Computed values

formula & symmetry & system & observed & functional & remark & result \\
\hline
cubic Heusler Mn3Ge & Fm-3m & - & Mn3Ge (D0_22, I4/mmm): saturation moment per atom = 0.23 μB (298 K, composition Mn3.4Ge) & GGA-PBEsol & doubtful & net magnetic moment 0.26 μB/atom \\
3R-MoSe2 & - & uniaxial strain ∥ [0001]: -1% & MoSe2 (3-layer polytype, R3m): optical gap = 1.51 eV (nanostructure, 2 layers, photoluminescence) & HSE06+D3 & - & computed band gap 1.41 eV \\
Cu4CdHgBr8 & Amm2 & - & - & GGA-PBEsol & - & transverse speed of sound in a polycrystal 1.175 km/s; elastic Debye temperature 131.9 K \\
Hf-Ru-Al compound Hf2RuAl3 & P6_3/mmc & - & - & optPBE-vdW & - & formation energy -0.58 eV/atom \\
C2H5O3Re & P2_1/c & at 1.5 gigapascals & - & B1WC & - & computed smallest direct gap 4.989 eV \\
C7H6Cl4N2O2 & Cc & at 8 GPa & C7H6Cl4N2O2 (Cc) at ambient pressure: volume = 13.28 Å³/atom (295 K, diffraction) & rVV10 & - & volume 10.2 Å³/atom \\
Hf3GeN & Cmcm & - & - & r²SCAN & - & density of states within about 0.2 eV of the Fermi level 0.378 states/eV per atom \\
AlAsO4 & C222_1 & biaxial ε_∥ = -2%, (001) plane & - & DFT-LDA & - & hole mass (harmonic mean over directions) 2.586 m_e \\